First-principles data

| Crystal | Symmetry | System | observed | Method | Remark | Result |
|---|---|---|---|---|---|---|
| TaVO3(OH) | P2_1, monoclinic | - | - | r²SCAN+rVV10 | - | volume 10 Å³ per atom |
| LuAl3Se6 | P-31m | - | - | r²SCAN+rVV10 | - | volume 25 Å³ per atom |
| EuMg2As2 | P-3m1, trigonal | - | - | r²SCAN | - | shear modulus 41.1 GPa; Young's modulus 98 GPa |
| Bi2PtO2Br4 | Pnnm, orthorhombic | - | - | r²SCAN+rVV10 | - | density 7.76 g/cm³; energy above competing phases 39 meV/atom; cohesive energy 3.46 eV/atom |
| Mn4Ni9Ge3 | Pm-3m, cubic | - | - | r²SCAN+rVV10 | - | magnetic moment 1.2 μB per atom |
| MgBeSi2N4 | I-4, tetragonal | - | - | GGA-PBE | - | formation energy -1.1 eV per atom |
| LiScMo3O8 | P3m1 | - | - | r²SCAN | - | formation energy -2.5 eV per atom |
| MgMnF4 | P2/c | - | - | r²SCAN+U+rVV10 | - | density 3.69 g/cm³; energy above competing phases 7 meV/atom |
| TiMn | Pm-3m, cubic | double counting: fixed, kelvin: 600 | - | PBEsol+DMFT at 600 K with a fixed double counting | - | magnetic ions' share of the states at the poorer edge of the gap by DMFT, taken as 0 if there is no gap or a wide band sets it 0.0 % |
| CsTl2F3 | Cmcm, orthorhombic | - | - | HSEsol | - | magnetic moment 0.0 μB per atom |
| NaMn(CN)3 | R-3 | - | - | r²SCAN | - | density 2.23 g/cm³; energy above competing phases 196 meV/atom; cohesive energy 5.33 eV/atom |
| Ca2Co3Zn6Al8 | R-3m, rhombohedral | - | - | r²SCAN | - | magnetic moment 0.0 μB per atom |
| VCl2 | Pmma, orthorhombic | - | - | r²SCAN+rVV10 | - | largest atomic moment 2.42 μB; magnetisation 0.00 T; lead of parallel spins over the best other order -101 meV per magnetic atom |
| BaAuBO3 | Cmcm | - | - | r²SCAN | - | theoretical least direct gap 2.77 eV |
| RbMnF4 | P4/mbm, tetragonal | transition: Curie | RbMnF4 (P21/c): Curie-Weiss temperature = -7 K (powder, magnetic susceptibility) | r²SCAN+U fit to orders | - | Curie-Weiss temperature by the fit to orders 231 K; magnon bandwidth by the fit to orders 58 meV |
| TiMnCo2As2 | Pmn2_1, orthorhombic | - | - | r²SCAN | the magnetic order is undecided | magnetic moment 0.0 μB per atom |
| K2Li2Ge | P-3m1 | - | - | r²SCAN | - | volume 36 Å³ per atom |
| Pt2Al3 | P-3m1, trigonal | - | formation enthalpy = -475 kJ/mol (quoted from the de Boer and Pretorius compilations) | r²SCAN | - | formation energy -1.1 eV per atom |
| Fe2CdAsN | Cmcm | - | - | a learned potential, on a structure that the potential relaxed and DFT didn't | - | volume by a learned potential, on a structure that it relaxed and DFT didn't 13.47 Å³ per atom; formation energy by a learned potential, on a structure that it relaxed and DFT didn't 0.146 eV per atom; energy above rivals by a learned potential, on a structure that it relaxed and DFT didn't 248 meV per atom |
| BaCoO2 | P3_121, trigonal | - | - | r²SCAN+U | - | density 5.63 g/cm³ |
| LaVF6 | R-3, rhombohedral | - | - | r²SCAN+rVV10 | - | density 5.37 g/cm³; energy above competing phases 52 meV/atom; cohesive energy 5.69 eV/atom |
| RbNa(N3)2 | C2/m, monoclinic | - | - | r²SCAN | - | theoretical band gap 4.3 eV |
| Cs2AgSbCl6 double perovskite | Fm-3m, cubic | - | - | r²SCAN+rVV10 | - | density 3.93 g/cm³; energy above competing phases -13 meV/atom; cohesive energy 3.13 eV/atom |
| stannite Ag2CdGeSe4 | - | - | - | G0W0@r²SCAN | - | least direct gap by G0W0 from r2SCAN 0.74 eV; excess of the least direct gap over the band gap by G0W0 from r2SCAN 0.00 eV |